## HfNbSi<sub>2</sub>C<sub>4</sub> (#156)
PET-OMat-S (machine-learned potential) results
volume: 12.9 Å³ per atom

## Mg<sub>2</sub>SiSe<sub>4</sub> (#164)
SCAN results
calculated band gap: 1.80 eV

## As<sub>4</sub>SO<sub>7</sub> (#2)
SevenNet-0+D3(BJ) (machine-learned potential) results
volume: 16.8 Å³ per atom

## RhPt<sub>5</sub> (#123), biaxially strained by +3% in the (001) plane
PET-OMat-S (machine-learned potential) results
volume: 15.6 Å³ per atom

## KTlRuF<sub>6</sub> (#216)
DFT (PBEsol) results
calculated band gap: 0.00 eV

## Mg<sub>4</sub>ZnTe<sub>5</sub> (#166)
vdW-DF-C09 results
energy of formation: -0.71 eV per atom

## CoAgSb<sub>6</sub> (#148)
DFT (PBEsol) results
volume: 23.8 Å³ per atom

## Au<sub>2</sub>SO<sub>3</sub> (#14)
SevenNet-0 (machine-learned potential) results
remark: doubtful: it relaxed to a cell whose proportions differ from the given one's by over 8%
volume: 19.7 Å³ per atom

## AlGaN<sub>2</sub> (#164)
optPBE-vdW results
elastic constant C33: 562.4 GPa
elastic constant C44: 145.7 GPa
Poisson's ratio (Hill average): 0.202
longitudinal speed of sound in a polycrystal: 8.980 km/s
transverse speed of sound in a polycrystal: 5.489 km/s
elastic Debye temperature: 863.6 K

## MgCd<sub>2</sub>Zn<sub>3</sub>S<sub>6</sub> (#156), biaxially strained by +1% in the (11-20) plane
hybrid DFT (HSE06) results
strain normal to the (11-20) plane: -0.811 %

## Rb<sub>2</sub>SnPbAsBi (#156), ordered, space group P3m1, 50% unlike pairs
DFT (PBEsol) results
energy of formation: -0.27 eV per atom

## La<sub>3</sub>Ni<sub>2</sub>O<sub>7</sub> (#139)
DFT (PBEsol) results
density of states within about 0.4 eV of the Fermi level: 0.234 states/eV per atom
spin polarisation near the Fermi level: -16.12 %
largest spin moment on one atom: 0.250 μB
experimental value: La3Ni2O7 (Cmcm): ordered moment 0.66 μB (powder, for Ni, 4 K, muon spin rotation)